First-principles data

MgAg2SiO4 (I-42m) by r²SCAN → crystallographic density Dx 5.356 g/cm3, mean NN distance 1.860 Å, cell length a 4.371 Å, lattice parameter c 10.78 Å, mean bond length between the Mg site and its 4 nearest neighbours 1.967 Å
RuNaO3 (R-3c) by LDA → magnetization M 0.00 μ_B/atom
SiSn (C2/c) by r²SCAN → highest zone-center phonon frequency of the computed cell 473.1 1/cm
Pd4S (P-421c), uniaxial strain ∥ [100]: +3.6% by PET-OMat-S (machine-learned potential) → wavenumber of the lowest-lying optical phonon at the Brillouin zone centre (negative if imaginary) 45.25 1/cm
CuIrHfSc (F-43m) by PBEsol → wavenumber of the lowest-lying optical phonon at the Brillouin zone centre (negative if imaginary) 89.58 1/cm, electron-phonon coupling constant λ 0.567, electronic mean free path at T = 300 K 3.216 nm
GaIn3AsSb3 (Pm) by PET-OMat-S (machine-learned potential) → wavenumber of the lowest-lying optical phonon at the Brillouin zone centre (negative if imaginary) 24.03 1/cm
InHgNO (Pmc21) by HSE06 → calculated band gap 0.00 eV
LuAgO (P4/nmm) by PBEsol (remark: without LO-TO splitting) → highest phonon wavenumber at q = 0 (without LO–TO splitting) 569 1/cm
L21 Fe2MnSi, +1.2% shear deformation between [110] and [001] by PBEsol → wavenumber of the lowest-lying optical phonon at the Brillouin zone centre (negative if imaginary) 246.7 1/cm
Ag2Ba2S2Se (C2/m), +3% equibiaxial strain in (001), other strain components zero by DSH → calculated band gap 2.59 eV
Hg2MgTe3 (Cmc21) by WC → average electron effective mass 0.05 mₑ
Pd2ZrO6 (P-31m) by PBEsol → formation energy from the elements -1.40 eV/atom
Nb2Ta2S7Se (P3m1) by rVV10 → bulk modulus 46 GPa
ZrSrP2O8 (C2/m) by r²SCAN (remark: without LO-TO splitting) → highest phonon wavenumber at q = 0 (without LO–TO splitting) 1205 1/cm
Rh2Mo (Immm) by MACE-MPA-0 (machine-learned potential) → formation energy from the elements -0.16 eV/atom
Zn4Co3Rh (P4/mmm) by PBEsol+SOC → calculated band gap 0.00 eV
BiCuS2 (Pnma) by r²SCAN+D3(BJ) (remark: doubtful: it includes the strain energy of another functional's geometry) → formation energy from the elements -0.42 eV/atom [measured: formation enthalpy = -138.2 kJ/mol (298 K, EMF)]
GaIrHfMg (F-43m) by r²SCAN → crystallographic density Dx 11.56 g/cm3, mean NN distance 2.788 Å, cell length a 6.439 Å, mean bond length between the Ir site and its 8 nearest neighbours 2.788 Å
Ni7Ru (Fm-3m) by r²SCAN → formation energy from the elements 0.06 eV/atom
PbIn2CaI6 (R3) by HSE06 → calculated band gap 3.16 eV
BaRuAs (P4/nmm), +2% biaxial strain in the (001) plane, other dimensions held by PET-OMat-S (machine-learned potential) → strain-induced change in total energy 8.818 meV per atom, avg. in-plane stress (+ = tension) 2.401 GPa
SnInSb (P3m1), same cell size and shape as AuSnSb by r²SCAN → near-Fermi-level density of states (DOS, window half-width ≈ 0.2 eV) 0.375 states/eV per atom
TaLi3O4 (C2/m), -1% (001) biaxial strain by r²SCAN → volume per atom 9.2 Å³/atom [measured: unstrained TaLi3O4 (C2/c): volume = 9.39 Å³/atom (diffraction)]
Al3InSc2N6 (P-3m1) by PET-OMAD-S (machine-learned potential) → formation energy from the elements -1.28 eV/atom